Calculated properties

potassium lanthanum titanium oxide KLaTi2O6 (C2/m), -1% uniaxial deformation along [010] / r²SCAN / volume: 16.8 Å³/atom
barium iridium oxide Ba2IrO4 (I4/mmm), -0.5% biaxial strain parallel to (110) / HSE12+SOC / volume: 15.1 Å³/atom
intermetallic NbRuIrCo (Pmmm), -1.6% biaxial strain parallel to (001) / r²SCAN+rVV10 / volume: 13.4 Å³/atom
strontium magnesium fluoride SrMg2F6 (P-31m) / vdW-DF3-opt2 / volume: 13.8 Å³/atom
silicon monophosphide (R3m) / r²SCAN+D3(BJ) / volume: 20.3 Å³/atom; vs lab value: SiP (Cmc21): volume = 20.64 Å³/atom (293 K, diffraction)
intermetallic CaYRh2 (Fm-3m) / r²SCAN / volume: 19.6 Å³/atom
intermetallic TaMo5 (Cmmm) / PET-OMAD-S (machine-learned potential) / volume: 15.7 Å³/atom
intermetallic SrRhSn (P4/nmm) / r²SCAN+SOC / volume: 25.8 Å³/atom
intermetallic AgNi7 (P4/mmm) / r²SCAN+rVV10 / volume: 11.2 Å³/atom
lanthanum gadolinium aluminum telluride La2GdAl3Te6 (P1) / r²SCAN / volume: 28.9 Å³/atom
hafnium zirconium molybdenum selenide Hf2ZrMoSe8 (C2/m) / r²SCAN+rVV10 (remark: not the ground state) / volume: 24.4 Å³/atom
titanium aluminum carbide Ti2AlC (R-3m), -1.5% biaxial strain parallel to (11-20) / PET-OMat-S (machine-learned potential) / volume: 13.7 Å³/atom
barium iridium rhodium oxide BaIrRhO6 (P312), +1% uniaxial deformation along [0001] / GGA-PBEsol / volume: 14.7 Å³/atom
intermetallic Pt2Cu (C2/c) / OFR2 / volume: 14.0 Å³/atom
intermetallic Ti2Mo2Cu (I4/mmm) / PET-OMat-S (machine-learned potential) / volume: 15.3 Å³/atom
CaZnP (C2/m), +3% uniaxial strain along [010] / GGA-PBEsol / volume: 20.7 Å³/atom
indium gallium aluminum phosphide InGaAl2P4 (P-42m), +1.6% uniaxial deformation along [001] / GFN1-xTB (tight binding) / volume: 22.8 Å³/atom
Ga3Al2BAs6 (P3m1) / GFN1-xTB (tight binding) / volume: 21.4 Å³/atom
MoTiCN (P-3m1) / r²SCAN-L / volume: 10.2 Å³/atom
wurtzite boron monophosphide (P6_3mc) / PBEsol+D3 / volume: 11.5 Å³/atom; vs lab value: BP (F-43m): volume = 11.68 Å³/atom (diffraction)
Ti2V3C4 (C2/m), at 8 GPa / GGA-PBEsol / volume: 9.7 Å³/atom
BFCl2 (Cmcm), at 6 GPa / rVV10 / volume: 16.3 Å³/atom
cesium rubidium bismuth fluoride CsRb2BiF6 (R3) / GGA-PBEsol / volume: 23.4 Å³/atom
MgAg2SiS4 (P-42m) / GGA-PBEsol / volume: 21.1 Å³/atom